First-principles data

Within GFN1-xTB (tight binding), CSi5 in P3m1 is found to have a compression modulus of 92 GPa. Within r2SCAN+D3(BJ), Hg2SSe in P-4m2 is found to have a compression modulus of 57 GPa. Y2Si3As4O3 in P-421m was studied in SevenNet-0 (machine-learned potential), where its compression modulus equals 57 GPa. Ge2SnN4 in Pm was studied in PET-OMat-S (machine-learned potential), where its compression modulus equals 106 GPa. In5P3As2 in Cm was studied in PET-OMAD-S (machine-learned potential), where its compression modulus equals 60 GPa. Experiment gives PbZr0.5Ti0.5O3 (alloy) a bulk modulus of 76 GPa (ceramic, sample possibly porous). Within MACE-MPA-0 (machine-learned potential), Pb2ZrTiO6 in P4/mmm is found to have a compression modulus of 166 GPa. Within SevenNet-l3i5 (machine-learned potential), CoNi3Cu8 in Pm-3m is found to have a compression modulus of 126 GPa. BaSrTiSnO6 in I-4 was studied in SevenNet-l3i5 (machine-learned potential), where its compression modulus equals 151 GPa. WTeMoO9 in P2/m was studied in PET-OMat-S (machine-learned potential), where its compression modulus equals 152 GPa. Within MACE-MPA-0 (machine-learned potential), Al2AsSb in P3m1 is found to have a compression modulus of 61 GPa. Within GFN1-xTB (tight binding), SiGe in P3m1 is found to have a compression modulus of 76 GPa. In experiments on unstrained NbN (hexagonal epsilon-NbN, P63/mmc), the bulk modulus is 373.3 GPa (ceramic, 300 K, ultrasonic interferometry). Within DFT-PBE, WC-type NbN (on the lattice of WN) is found to have a compression modulus of 388 GPa. Re4S3Te5 in P3m1 was studied in rVV10, where its compression modulus equals 39 GPa. Within DFT-PBEsol, TlAlPAs in P3m1 is found to have a compression modulus of 62 GPa. Within DFT-PBEsol, TiPdSi in F-43m is found to have a compression modulus of 159 GPa. rock-salt LuS was studied in DFT-PBEsol, where its compression modulus equals 114 GPa.